{"formula": "rock-salt SrO", "sg": "Fm-3m", "case": "at 3 GPa", "xc": "DFT (LDA)", "volume [Å³ per atom]": 15.8, "experiment": "SrO (Fm-3m) at ambient pressure: volume = 17.01 Å³/atom (diffraction)"}
{"formula": "HfSiC2", "sg": "P-4m2, tetragonal", "xc": "DFT (PBEsol)", "shear modulus (Hill average) [GPa]": 37.06, "Young's modulus (Hill average) [GPa]": 103.8, "elastic constant C11 [GPa]": 322.3, "elastic constant C12 [GPa]": 64.03, "elastic constant C13 [GPa]": 130.4, "elastic constant C33 [GPa]": 280.2}
{"formula": "InGaAlP3", "sg": "Imm2, orthorhombic", "xc": "DFT (PBEsol)", "calculated smallest direct gap [eV]": 1.420}
{"formula": "La2O2Te", "sg": "I4/mmm, tetragonal", "case": "+3% biaxial strain in the (001) plane", "xc": "DFT (PBEsol)", "lowest optical phonon at the zone centre (negative if imaginary) [cm⁻¹]": 64.28, "mean lattice thermal conductivity at 300 K [W/(m K)]": 5.289, "lattice thermal conductivity across the c axis at 300 K [W/(m K)]": 6.438, "lattice thermal conductivity along the c axis at 300 K [W/(m K)]": 2.990, "mean lattice thermal conductivity at 300 K with a single isotope of each element [W/(m K)]": 5.380}
{"formula": "rock salt CaS", "case": "at 4 GPa", "xc": "hybrid DFT (HSE06)", "calculated smallest direct gap [eV]": 4.367, "experiment": "CaS (NaCl type, Fm-3m) at ambient pressure: smallest direct gap = 5.34 eV (single crystal, 2 K, direct gap at X point)"}
{"formula": "C", "sg": "Fd-3m, cubic", "case": "-1.6% biaxial strain in the (001) plane", "xc": "DFT (PBEsol)", "density [g/cm³]": 3.664, "mean distance to the nearest neighbour [Å]": 1.524, "shortest distance from C to its first shell of neighbours [Å]": 1.524, "longest distance from C to its first shell of neighbours [Å]": 1.524, "strain normal to the (001) plane [%]": 0.428, "experiment": "unstrained C (diamond, Fd-3m): density = 3.52 g/cm³ (CVD)"}
{"formula": "hcp Zn", "sg": "P63/mmc, hexagonal", "xc": "DFT (PBEsol)", "remark": "doubtful", "density of states within about 0.2 eV of the Fermi level [states/eV per atom]": 0.180}
{"formula": "ordered AlSb0.75As0.25", "sg": "R3m, rhombohedral", "xc": "PET-MAD-S 1.6 (machine-learned potential)", "lowest optical phonon at the zone centre (negative if imaginary) [cm⁻¹]": 43.60, "mean lattice thermal conductivity at 300 K [W/(m K)]": 30.71, "lattice thermal conductivity across the c axis at 300 K [W/(m K)]": 33.97, "mean lattice thermal conductivity at 300 K with a single isotope of each element [W/(m K)]": 31.29}
{"formula": "CdMgS2", "sg": "R3m", "xc": "PBE0@PBE", "calculated smallest direct gap [eV]": 3.616}
{"formula": "CdTe", "case": "-2% biaxial strain in the (001) plane", "xc": "HSE06@PBE", "calculated smallest direct gap [eV]": 1.443, "experiment": "unstrained CdTe (F-43m): band gap = 1.56 eV (0 K)"}
{"formula": "strontiofluorite (SrF2)", "xc": "DFT (PBEsol)", "static dielectric constant": 7.1, "experiment": "static permittivity = 6.46 (at 300 K, by the method of substitution, on single crystals)"}
{"formula": "Na2O", "sg": "Fm-3m", "case": "-3% uniaxial strain along [001], other dimensions held", "xc": "LAK", "energy relative to the unstrained cell [meV/atom]": 3.726, "uniaxial stress, positive in tension [GPa]": -2.854}
{"formula": "GaN", "case": "+1.6% biaxial strain in the (11-20) plane, other dimensions held", "xc": "DFT (PBEsol)", "remark": "without LO-TO splitting", "highest zone-center phonon [cm⁻¹]": 649, "experiment": "unstrained GaN (P63mc): highest zone-centre phonon = 692 cm⁻¹ (300 K, inelastic x-ray scattering)"}
{"formula": "TiSe2", "sg": "I41/amd, tetragonal", "xc": "DFT (PBE)", "remark": "doubtful: it includes the strain energy of another functional's geometry", "formation energy [eV per atom]": -0.92}
{"formula": "A15 Mo3Si", "xc": "DFT (PBEsol)", "bulk modulus [GPa]": 270}
{"formula": "BaCO3", "sg": "R3m, rhombohedral", "case": "+4.5% uniaxial strain along [0001], other dimensions held", "xc": "DFT (PBE)", "energy relative to the unstrained cell [meV/atom]": 3.778, "uniaxial stress, positive in tension [GPa]": 1.720}